Simulation summary

Q: What does hybrid DFT (HSE06) give for orthorhombic WTiMo₂Te₈ (space group Pmm2) (at 0.5 GPa)?
A: The density of states N(E) averaged over approximately EF ± 0.4 eV is 0.315 states/eV per atom.

Q: What does AM05 give for tetragonal Ga₄P₃Sb (space group I-42m)?
A: The atomic volume is 22 Å³/atom.

Q: What does hybrid DFT (HSE06) give for monoclinic AuGeAs₂ (space group C2/m) (biaxially strained by +2% in the (100) plane)?
A: The calculated electronic band gap is 0.0 eV.

Task: estimate the hybrid DFT (HSE06) result for fluorite-type CoSi₂ (space group Fm-3m) (-2% strain applied along the [111] axis).
Answer: atomic volume 12 Å³/atom
Experiment gives unstrained CoSi2 (Fm-3m) a volume of 12.87 Å³/atom (diffraction).

Q: What does mBEEF give for tetragonal HfZrMoRh (space group P4mm)?
A: The calculated electronic band gap is 0.0 eV.

Q: What does DFT (PBEsol) give for orthorhombic Ge₂Si₅C (space group Amm2)?
A: The atomic volume is 18 Å³/atom.

Task: estimate the DFT (PBEsol) result for monoclinic MgSbS₂Cl (space group C2/m).
Answer: transverse sound velocity vt of the polycrystalline aggregate 2.549 km s⁻¹ and Debye temperature from elastic constants 300.6 K

Q: What does AM05 give for monoclinic Sc₆As₂PSe₃ (space group C2/m)?
A: The density of states N(E) averaged over approximately EF ± 0.4 eV is 0.396 states/eV per atom.